Computed values

The (110) facet of vacancy-ordered double perovskite Cs2SnCl6 (Fm-3m, No. 225) (14.6 Å film) was studied in DFT (PBEsol), where its electron affinity χ equals 4.53 eV.
The (0001) facet of YGa3 (P63/mmc, No. 194) (9.0 Å film) was studied in DFT (PBEsol) (remark: doubtful), where its N(E) within ~0.2 eV of EF equals 0.699 states/eV per atom.
The (001) facet of GeSiO4 (P21, No. 4) (7.0 Å film) was studied in DFT (PBEsol), where its surface formation energy equals 1.57 J/m2.
Within rev-vdW-DF2, In_Cd (next to 3 S and 1 Te) in Cd2STe (P3m1, No. 156) (under +3% of biaxial strain in the (0001) plane (on the ordered crystal's own axes), 1 in 18) is found to have a substitution energy E_sub of 0.44 eV.
A sheet of MnFeCl4 (C2/m) (1 layer) was studied in rVV10, where its workfunction equals 5.82 eV.
InAuPdSn (P3m1, No. 156) was studied in DFT (PBE), where its N(E) within ~0.2 eV of EF equals 0.507 states/eV per atom and its average band velocity magnitude at EF equals 7.892 10⁵ m/s.
In the lab, CdSe (P63mc) shows a volume of 28.05 Å³/atom (diffraction). Within PET-MAD-S 1.6+D3(BJ) (machine-learned potential), wurtzite CdSe (P63mc) is found to have a mean atomic volume of 28.4 Å^3/atom.
Measurements on LaH3O3 (P63/m) find a formation enthalpy of -1410 kJ/mol, or -2.0877 eV/atom (298.15 K). Within SevenNet-0 (machine-learned potential), hexagonal LaH3O3 (P63/m, No. 176) is found to have a formation enthalpy of -2.00 eV/atom.
Si3GeP4Br4 (C2, No. 5) was studied in DFT (PBE) (remark: doubtful: it includes the strain energy of another functional's geometry), where its formation enthalpy equals -0.04 eV/atom.
A sheet of GaAsP2 (Cm, No. 8) (2 layers) was studied in PBE+D3(BJ) (remark: doubtful), where its workfunction equals 5.59 eV.
In the lab, InN (P63mc) shows a = 3.53, c = 5.7 Å (wurtzite, powder X-ray diffraction) and a density of 6.88 g/cm³ (wurtzite, 300 K). wurtzite InN was studied in DFT (PBEsol), where its cell length a equals 3.539 Å, its length of lattice vector c equals 5.716 Å, its ρ equals 6.901 g cm⁻³, its mean nearest-neighbour distance equals 2.157 Å and its mean interatomic distance between indium and its 4 nearest neighbouring atoms equals 2.159 Å.
Within DFT (PBEsol), Mg2Zn2S3Se (P3m1, No. 156) is found to have a calculated maximum bandgap in the neighbourhood of the Fermi energy of 1.897 eV and a calculated energy separation between the highest filled and lowest empty states of 1.897 eV.